r²SCAN predicts that a thin film exposing the (10-10) face of CNb2 (~8 Å thick) has a theoretical Eg of 0.00 eV.

PBE+D3(BJ) predicts that AlLuO3 (R3c) has a theoretical Eg of 5.12 eV.

GLLB-SC gives Hf3ZrS4Se4 (P3m1) a theoretical Eg of 1.24 eV.

GGA-PBEsol gives an ordered HgS0.6Se0.4(11-20) slab (R3m) (t_film = 8.5 Å) a theoretical Eg of 0.74 eV.

r²SCAN gives an isolated sheet of ordered PtS0.5Se1.5 (Pm) (2-layer-thick film) a theoretical Eg of 0.52 eV.

SCAN gives an isolated sheet of Janus SSeSn (P3m1) (1-layer) a theoretical Eg of 1.18 eV. In the lab, SSeSn (alloy, P-3m1) shows a band gap of 1.59 eV (nanostructure, diffuse reflectance).

GGA-PBEsol predicts that cubic BaSnO3 (Pm-3m) has a theoretical Eg of 0.71 eV. Measurements on BaSnO3 (Pm-3m) find a band gap of 2.95 eV (cubic perovskite, single crystal, optical transmission).

HSE predicts that cubic BaO3Ti (Pm-3m) has a theoretical Eg of 3.26 eV. In experiments on it, the band gap is 3.41 eV (thermal gap from high-temperature equilibrium conductivity (above 600 C), conductivity minimum vs PO2).

GGA-PBEsol predicts that epsilon-NTi2 has a theoretical Eg of 0.00 eV.

GGA-PBE gives AlTb3 (Pm-3m) a theoretical Eg of 0.00 eV.

HSE06@PBE predicts that an isolated sheet of HSi3 (P-3m1) (1-layer) has a theoretical Eg of 1.51 eV.

GGA-PBEsol gives ordered In0.6Al0.2Ga0.2N (Cm) a theoretical Eg of 0.41 eV.